Li15Si4 (I-43d): calculated and measured properties

Volume: calculated: r²SCAN 15.77 Å³/atom | measured: 16.06 Å³/atom (298 K, diffraction); 15.81 Å³/atom (123 K, diffraction)
Formation energy: calculated: r²SCAN -0.25 eV/atom; GGA-PBEsol -0.236 eV/atom; PET-OMAD-S (machine-learned potential) -0.244 eV/atom | measured: -436 kJ/mol, or -0.238 eV per atom (formation enthalpy, by scanning calorimetry of its transformation); -437 kJ/mol, or -0.2384 eV/atom (formation enthalpy, powder, 298 K)
Bulk modulus: calculated: r²SCAN 30.3 GPa | measured: 28.4 GPa (powder, 295 K, synchrotron XRD in a diamond anvil cell)